First-principles data

| Crystal | Space group | System | Theory | Remark | Result | experimental value |
|---|---|---|---|---|---|---|
| Nb | Im-3m | -1.5% biaxial strain in the (001) plane | GFN1-xTB (tight binding) | - | volume 18.8 Å³ per atom | unstrained Nb (Im-3m): volume 18.56 Å³/atom (diffraction) |
| AlBNP | P-6m2, No. 187 | - | rev-vdW-DF2 | - | formation energy 1.46 eV per atom | - |
| PbSi2N4 | Cc, No. 9 | - | GFN1-xTB (tight binding) | doubtful | hole mass (harmonic mean over directions) 3.272 m_e | - |
| Mg2Cd2ZnHgTe6 | C2, No. 5 | (100) in-plane biaxial strain of +1% | DFT-LDA | - | hole mass (harmonic mean over directions) 0.182 m_e; energy relative to the unstrained cell 0.832 meV/atom; mean in-plane stress, positive in tension 0.419 GPa | - |